β-tin Si, under biaxial strain of +2% in the (001) plane / PET-OMAD-S (machine-learned potential) / volume: 15.4 Å³/atom; vs measured: unstrained Si (Fd-3m): volume 20.02 Å³/atom (diffraction)